* monoclinic CrHfIr₂ in P2/m: DFT (LDA) density of states within about 0.2 eV of the Fermi level 0.796 states/eV per atom
* tetragonal AgTa in P4/mmm: HSE12s density of states within about 0.2 eV of the Fermi level 0.668 states/eV per atom, mean Fermi velocity 6.569 10⁵ m/s, shear modulus (Hill average) 48.15 GPa, Young's modulus (Hill average) 131.3 GPa, elastic constant C11 267.0 GPa, elastic constant C12 104.1 GPa
* IrPtNi2Si5 in Imm2: DFT (LDA) density of states within about 0.2 eV of the Fermi level 0.364 states/eV per atom
* ZrTe2 in R-3m: rev-vdW-DF2 density of states within about 0.2 eV of the Fermi level 0.324 states/eV per atom, mean Fermi velocity 5.031 10⁵ m/s
* orthorhombic Cd₂Hg₃S₂Te₃ in Imm2: MS-PBEl density of states within about 0.2 eV of the Fermi level 0.392 states/eV per atom
* Pt3Ni3Mg2 in Pmmm, on the lattice of Pt3Ni3Zn2: DFT-HSE06 density of states within about 0.2 eV of the Fermi level 0.297 states/eV per atom, spin polarisation near the Fermi level -33.88 %, largest spin moment on one atom 0.980 μB
* orthorhombic Al₅Y₄Zn in Amm2, +0.5% axial strain in the [100] direction: DFT-HSE06 density of states within about 0.2 eV of the Fermi level 0.611 states/eV per atom, energy relative to the unstrained cell 0.210 meV/atom, uniaxial stress, positive in tension 0.648 GPa
* tetragonal CaNO₂V in I4/mcm, lattice fixed to that of CaTaNO₂: DFT-r2SCAN density of states within about 0.2 eV of the Fermi level 0.212 states/eV per atom
* RuAl2 in Cmcm: vdW-DF2 density of states within about 0.2 eV of the Fermi level 0.479 states/eV per atom, shear modulus (Hill average) 73.32 GPa, Young's modulus (Hill average) 187.6 GPa, energy relative to the Fddd structure 88.42 meV/atom, Poisson's ratio (Hill average) 0.279, longitudinal speed of sound in a polycrystal 6.404 km/s
* trigonal MoSe₃Te₃W₂ in P3m1: LDA+SOC density of states within about 0.2 eV of the Fermi level 0.370 states/eV per atom
* monoclinic Mo₆Nb₂Ta in C2/m: AM05 density of states within about 0.2 eV of the Fermi level 0.501 states/eV per atom
* cubic manganese monogermanide in P2₁3, +1.5% axial strain in the [001] direction: DFT-HSE06 density of states within about 0.2 eV of the Fermi level 0.449 states/eV per atom, spin polarisation near the Fermi level -8.72 %, largest spin moment on one atom 3.201 μB [expt.: MnGe (P213): ordered moment = 1.81 μB (for Mn, in a model of a helix of constant moment, at 1.8 K, by neutron diffraction, on a powder)]
* tetragonal Pt₂Si₂Zr in I4/mmm: DFT-r2SCAN density of states within about 0.2 eV of the Fermi level 0.614 states/eV per atom
* CsCl-type FeRh, lattice fixed to that of RhGa: DFT-r2SCAN density of states within about 0.2 eV of the Fermi level 0.866 states/eV per atom, mean Fermi velocity 3.178 10⁵ m/s, spin polarisation near the Fermi level -82.47 %, shear modulus (Hill average) 80.35 GPa, Young's modulus (Hill average) 212.6 GPa, elastic constant C12 160.1 GPa [expt.: unstrained FeRh (Pm-3m): Young's modulus = 170 GPa (measured Young's modulus)]
* FeB-type titanium monosilicide: AM05 density of states within about 0.2 eV of the Fermi level 0.311 states/eV per atom
* AgCuCl6 in R-3, at 4.5 GPa: DFT (LDA) density of states within about 0.2 eV of the Fermi level 1.037 states/eV per atom
* tetragonal PSU in P4/nmm: AM05+U+SOC density of states within about 0.2 eV of the Fermi level 0.384 states/eV per atom, largest spin moment on one atom 1.412 μB, largest orbital moment on one atom, in size 3.265 μB [expt.: ordered moment = 1.6 μB (ZrSiS type, for U)]
* cubic Ba₂NiO₆Re in Fm3̄m, lattice fixed to that of Ba₂UNiO₆: DFT-r2SCAN density of states within about 0.2 eV of the Fermi level 0.607 states/eV per atom, spin polarisation near the Fermi level 63.89 %, largest spin moment on one atom 1.700 μB [expt.: unstrained Ba2NiO6Re (six-layer hexagonal, P3m1): ordered moment = 1.6 μB (for Ni, along c, neutron powder diffraction)]
* tetragonal AlRu₇ in I4/mmm: DFT-HSE06 density of states within about 0.2 eV of the Fermi level 0.740 states/eV per atom
* trigonal CuIn₂NiRh in P3m1, under 3 GPa: DFT-r2SCAN density of states within about 0.2 eV of the Fermi level 0.511 states/eV per atom
* cubic CoCuPdPt in F4̄3m: DFT (LDA) density of states within about 0.2 eV of the Fermi level 1.588 states/eV per atom, mean Fermi velocity 1.668 10⁵ m/s, spin polarisation near the Fermi level -85.25 %, largest spin moment on one atom 1.959 μB
* tetragonal Ga₂Ir₂Mg in P4/mbm, under 6 GPa: optB88-vdW density of states within about 0.2 eV of the Fermi level 0.249 states/eV per atom
* tetragonal FeIrNb₂ in P4/mmm: DFT-r2SCAN density of states within about 0.2 eV of the Fermi level 0.943 states/eV per atom, mean Fermi velocity 4.194 10⁵ m/s, spin polarisation near the Fermi level -18.74 %, largest spin moment on one atom 2.664 μB
* ε-Au₃In, +2.25% shear, axes [010] and [100]: vdW-DF3-opt2 density of states within about 0.2 eV of the Fermi level 0.315 states/eV per atom